compound, symmetry, system, method, result, measured
cubic Be16SbTe15, #217, -, r2SCAN meta-GGA, unit-cell edge length a 11.31 Å, -
trigonal HfNbS4, #164, -, r2SCAN+D3(BJ), unit-cell edge length a 3.501 Å; unit-cell edge length c 11.71 Å, -
orthorhombic ordered W0.5Mo0.5O3, #38, "Ta substitutional on Mo, 1 in every 4 substituted", DFT (PBE), unit-cell edge length a 7.543 Å; cell length b 5.532 Å; unit-cell edge length c 5.562 Å; avg. dopant–NN distance (4 neighbors) 1.918 Å; ΔV/V (per-atom volumes) 0.130 %, -
Ni, Fm-3m, "Zn substituting for Ni, 1 in 27", DFT (PBEsol), unit-cell edge length a 3.471 Å; avg. dopant–NN distance (12 neighbors) 2.468 Å; ΔV/V (per-atom volumes) 0.703 %, -
Sc2InGaO6, R3, "Cd substituting for Ga, 1 in 4", DFT (PBE), unit-cell edge length a 5.373 Å; unit-cell edge length c 14.51 Å; avg. dopant–NN distance (6 neighbors) 2.270 Å; ΔV/V (per-atom volumes) 2.520 %, -
KPd2O3, R-3m, -, DFT (PBE), unit-cell edge length a 6.225 Å; unit-cell edge length c 18.54 Å, "a = 6.073, c = 18.777 Å (293 K, diffraction)"
trigonal Ga2CS, #156, "at a (0001) biaxial strain of +2%, indices referred to the ordered structure's axes", DFT (PBE), unit-cell edge length a 3.607 Å; unit-cell edge length c 6.184 Å, -
TaPt3S2Se6, Pm, -, PBE+D3(BJ), unit-cell edge length a 8.229 Å; cell length b 3.613 Å; unit-cell edge length c 8.261 Å, -
CrFeB4, P-6m2, -, DFT (PBEsol), unit-cell edge length a 2.778 Å; unit-cell edge length c 6.941 Å, -
CdGeNAs, P3m1, -, DFT (PBE), unit-cell edge length a 3.802 Å; unit-cell edge length c 6.421 Å, -
tetragonal PtPd2, #139, -, DFT (PBE), unit-cell edge length a 2.788 Å; unit-cell edge length c 11.87 Å; D_calc 14.68 g/cc; mean NN distance 2.788 Å; min. internuclear distance 2.788 Å, -
L12 Ni3Fe, -, -, DFT (PBEsol), unit-cell edge length a 3.490 Å; D_calc 9.061 g/cc; mean NN distance 2.468 Å; min. internuclear distance 2.468 Å, a = 3.552 Å (ordered Cu3Au type)
tetragonal Hf2Si, #140, -, DFT-LDA, unit-cell edge length a 6.453 Å; unit-cell edge length c 5.117 Å, "a = 6.48, c = 5.21 Å (tetragonal)"
RuNi2Si6, P-3m1, "Fe substituting for Ni, 12.5% Fe", DFT (PBEsol), unit-cell edge length a 3.816 Å; unit-cell edge length c 9.642 Å; avg. dopant–NN distance (8 neighbors) 2.293 Å; ΔV/V (per-atom volumes) -0.625 %, -
In2SeS, P-6m2, -, PBE+D3(BJ), unit-cell edge length a 3.949 Å; unit-cell edge length c 16.29 Å, -
tetragonal Nb3Ga2, #127, -, DFT (PBE), unit-cell edge length a 6.945 Å; unit-cell edge length c 3.515 Å; D_calc 8.191 g/cc; mean NN distance 2.593 Å; min. internuclear distance 2.492 Å, "a = 6.922, c = 3.5 Å (diffraction)"
low cristobalite (SiO2), -, -, DFT (PBE), unit-cell edge length a 5.074 Å; unit-cell edge length c 7.073 Å, "a = 4.96, c = 6.94 Å (α-cristobalite)"
BaMoO3, Cmmm, under +2% of biaxial strain in the (110) plane (on the ordered crystal's own axes), DFT (PBEsol), unit-cell edge length a 5.574 Å; cell length b 5.786 Å; unit-cell edge length c 4.091 Å, -
trigonal LiAlO2, #156, "Co substitutional on Al, 1 in every 9 substituted", DFT (PBEsol), unit-cell edge length a 3.048 Å; unit-cell edge length c 5.007 Å; avg. dopant–NN distance (4 neighbors) 1.934 Å; ΔV/V (per-atom volumes) 1.207 %, -
Na3As-type Li3P, -, -, DFT (PBEsol), unit-cell edge length a 4.229 Å; unit-cell edge length c 7.556 Å; D_calc 1.470 g/cc; mean NN distance 2.475 Å; min. internuclear distance 2.442 Å, "a = 4.26, c = 7.58 Å (Na3As type), density 1.43 g/cm³ (Na3As type, 298 K)"
monoclinic ordered Sn0.5Si0.5O2, #5, -, DFT (PBE), unit-cell edge length a 9.141 Å; cell length b 5.263 Å; unit-cell edge length c 9.157 Å; D_calc 3.180 g/cc; mean NN distance 1.768 Å; lattice angle β of the conventional cell 91.72 °, -
kesterite Cu2ZnSnSe4, -, "Hg substitutional on Cu (site 1 of 2), 1 in every 8 substituted", DFT (PBE), unit-cell edge length a 5.836 Å; unit-cell edge length c 11.61 Å; avg. dopant–NN distance (4 neighbors) 2.691 Å; ΔV/V (per-atom volumes) 3.003 %, -
YSi2NbO8, I-4, "Al substituting for Si (site 2 of 2), 1 in 4", DFT (PBE), unit-cell edge length a 4.826 Å; unit-cell edge length c 10.64 Å; avg. dopant–NN distance (4 neighbors) 1.808 Å; ΔV/V (per-atom volumes) 1.094 %, -
monoclinic VSn2S3Se3, #8, -, PBE+D3(BJ), unit-cell edge length a 13.03 Å; cell length b 3.621 Å; unit-cell edge length c 8.592 Å; D_calc 5.197 g/cc; mean NN distance 2.518 Å; lattice angle β of the conventional cell 101.6 °, -